tungsten aluminum sulfide (WAlS4) (Cmmm), shear strain of +1.8% between the [100] and [001] directions; HSE06 hybrid DFT; density of electronic states g(E) within roughly 0.2 eV on either side of the Fermi level 0.439 states/eV per atom; energy relative to the unstrained structure 1.346 meV/atom; shear stress σs 1.260 GPa
InBNP (R3m); DFT (PBEsol); lowest q = 0 optical phonon frequency ν_opt (minus sign if imaginary) 139.9 cm^-1
B1 barium monoxide, external pressure of 8 GPa; rigid-ion Morse (force field); cell volume per atom 18.7 Å³ per atom
MoSi2-type PdTi2; PET-MAD-S 1.6 (machine-learned potential); cell volume per atom 16.0 Å³ per atom [experiment: volume 16.00 Å³/atom (diffraction)]
Ir-Pt-Cu-Al compound IrPtCuAl (Pmmm); r2SCAN meta-GGA; D_calc 14.79 g/cm³; mean distance to the closest neighbouring atom 2.588 angstrom; unit-cell parameter a 3.056 angstrom; b lattice parameter 4.177 angstrom; c lattice constant 4.203 angstrom; ⟨dNN⟩ (Ir site, 12-fold coordination) 2.716 angstrom
La-Cu-Al compound LaCuAl (Imm2); DFT (PBEsol); density of electronic states g(E) within roughly 0.4 eV on either side of the Fermi level 0.692 states/eV per atom; Voigt–Reuss–Hill shear modulus 24.37 GPa; VRH-averaged elastic modulus E 64.10 GPa; highest Γ-point phonon frequency of the simulation cell 282.8 cm^-1; ħω_p (directional average) 3.076 eV; ρ × λ (directional average) 19.68 10⁻¹⁶ Ω m²
La-Pd-Cu compound LaPdCu2 (R3m); AM05; density of electronic states g(E) within roughly 0.2 eV on either side of the Fermi level 0.497 states/eV per atom; Fermi-surface average of vF 4.194 10⁵ m/s
SrCaSc4O8 (F-43m), +2.25% biaxial strain in the (110) plane, other dimensions held; HSE06 hybrid DFT; calculated lowest direct band-gap energy E_dir 5.632 eV; energy relative to the unstrained structure 13.49 meV/atom; mean biaxial stress (tension positive) 6.713 GPa
Al5Bi2PSb2 (Imm2); PET-OMat-S (machine-learned potential); E_f -0.09 eV/atom
L12 MnPt3 (Pm-3m); HSE06 hybrid DFT; net magnetic moment μ 1.26 μB per atom [experiment: saturation moment per atom 1.03 μB (Cu3Au type, 77 K)]
La-Ag-Cd compound La2AgCd3 (P-6m2), external pressure of 1.5 GPa; SCAN; density of electronic states g(E) within roughly 0.2 eV on either side of the Fermi level 0.648 states/eV per atom
V-Mo-Ir-Rh compound VMoIrRh (Pmmm); MS-PBEl; calculated band gap 0.00 eV